Computed values

Within HSE06 hybrid DFT, ordered BaZr$_{0.5}$Ti$_{0.5}$O$_3$ [Fm$\bar{3}$m] is found to have a calculated E$_g$ of 3.88 eV. Measurements on BaZr0.5Ti0.5O3 (alloy, Pm-3m) find a band gap of 3.3 eV (diffuse reflectance).
TiWO5 [Amm2] (-4.5% biaxial strain in the (100) plane, other dimensions held) was studied in vdW-DF, where its calculated E$_g$ equals 0.00 eV.
Ag2 Ba1 Te4 Zr1 [Cmm2] was studied in GLLB-SC, where its calculated E$_g$ equals 2.17 eV.
Bi1 K1 Li6 O6 [R$\bar{3}$m] was studied in HSE06@PBE, where its calculated E$_g$ equals 2.99 eV.
Within r2SCAN meta-GGA, Al3 Ga2 N8 Y3 [Pm] is found to have a calculated E$_g$ of 1.77 eV.
Within DFT-LDA, N2 Sr1 Zr1 [P4/nmm] (under 20 GPa pressure) is found to have a calculated E$_g$ of 0.93 eV.
Within HSE06@PBE, wurtzite zinc telluride (-1% axial strain in the [0001] direction) is found to have a calculated E$_g$ of 2.30 eV. Experiment gives ZnTe (P63mc) a band gap of 2.3 eV (nanostructure, micro-photoluminescence of single nanowires at room temperature).
Within DFT (PBEsol), Co2 Ni2 Pt1 [R3m] ((11$\bar{2}$0) in-plane biaxial strain of +1.2%) is found to have a calculated E$_g$ of 0.00 eV.
Within revPBE, cubic SrZrO3 [Pm-3m] is found to have a calculated E$_g$ of 3.35 eV.
Within optB88-vdW, W4S5Se3 [P3m1] is found to have a calculated E$_g$ of 0.65 eV.
In2GaAlO6 [Cm] was studied in HSE06@PBE, where its calculated E$_g$ equals 3.32 eV.
Within DFT (PBE), Cu5Co3 [P-6m2] (at 4 GPa) is found to have a calculated E$_g$ of 0.00 eV.
Within r2SCAN meta-GGA, alpha-elemental tin [Fd$\bar{3}$m] (uniaxial ε_[111] = +3%, ε$_⊥$ = 0) is found to have a calculated E$_g$ of 0.00 eV. When unstrained Sn (Fd-3m) is measured, the band gap is 0 eV (at an unstated temperature).
disilicon hexabromide [C2/m] (shear strain of +2.25% between the [100] and [010] directions) was studied in DFT-LDA, where its calculated E$_g$ equals 3.79 eV.
Within rev-vdW-DF2, Co1 O3 Sb1 [P4mm] ((001) in-plane biaxial strain of -0.8%) is found to have a calculated E$_g$ of 0.61 eV.
Within DFT-LDA, ordered PbS$_{0.5}$Se$_{0.5}$ [P3m1] is found to have a calculated E$_g$ of 0.83 eV. As measured, PbS0.5Se0.5 (alloy, Fm-3m) has a band gap of 0.33 eV (300 K).
Within DFT (PBE), Ag1 C1 Cd2 Cl1 [Pmm2] (Pmm2 atomic arrangement) is found to have a calculated E$_g$ of 0.68 eV.
Within DFT (PBE), ordered Hf$_{0.75}$Zr$_{0.25}$O$_2$ [P$\bar{4}$2m] ((001)-plane biaxial strain: +2%, cell clamped out of plane) is found to have a calculated E$_g$ of 4.13 eV.
Within DFT (PBEsol), 2H-stannic sulfide [P$\bar{3}$m1] (shear strain of +5.4% between the [1$\bar{1}$00] and [0001] directions) is found to have a calculated E$_g$ of 1.09 eV. Measurements on unstrained SnS2 (P-3m1) find a band gap of 2.31 eV.
Ca2 F2 O1 [Cmmm] (lattice parameters set to Sr$_2$OF$_2$ values) was studied in HSE06@PBE, where its calculated E$_g$ equals 4.49 eV.
HfMnB [P-62m] was studied in optB88-vdW, where its calculated E$_g$ equals 0.00 eV.
Within DFT (PBEsol), Cl1 Ni3 P1 Sb2 [C2] (uniaxial ε_[001] = -3%, ε$_⊥$ = 0) is found to have a calculated E$_g$ of 0.00 eV.
Al3Ga3WO12 [R3] was studied in HSE06@PBE, where its calculated E$_g$ equals 4.88 eV.
Ge1 Hf1 N8 Si4 [R3m] ((10$\bar{1}$0)-plane biaxial strain: -3%, cell clamped out of plane) was studied in PBE0@PBE, where its calculated E$_g$ equals 3.49 eV.
Ni1 Si8 Ti7 [Cm] ((001)-plane biaxial strain: -4.5%, cell clamped out of plane) was studied in vdW-DF-cx, where its calculated E$_g$ equals 0.00 eV.
Within PBE+D3(BJ), 2H-tungsten(IV) selenide [P6$_3$/mmc] ((0001)-plane biaxial strain: +1%, cell clamped out of plane) is found to have a calculated E$_g$ of 0.87 eV. In experiments on WSe2 (P63/mmc), the band gap is 1.2 eV (n-type).
C2 Ge2 Pb1 Si3 [Cmm2] (-2% axial strain in the [001] direction) was studied in LAK, where its calculated E$_g$ equals 0.00 eV.
Within optB88-vdW, Cl8 I3 Sb1 [P$\bar{1}$] is found to have a calculated E$_g$ of 0.85 eV.
Within DFT (PBEsol), Hf1 O6 Sn1 Zn2 [P2$_1$/c] ((010)-plane biaxial strain: +3%, cell clamped out of plane) is found to have a calculated E$_g$ of 1.95 eV.
Within HSE06@PBE, Cd6 S3 Se2 Te1 [Cm] (-1% axial strain in the [100] direction) is found to have a calculated E$_g$ of 1.25 eV.
Within DFT (PBEsol), NaCl-type silver monoiodide is found to have a calculated E$_g$ of 0.57 eV. In experiments on AgI (phase not stated), the band gap is 2.8 eV (298 K).
ordered OsGe$_{0.25}$Si$_{0.75}$ [R3] ((11$\bar{2}$0) in-plane biaxial strain of -1.5%) was studied in HSE06@PBE, where its calculated E$_g$ equals 0.77 eV.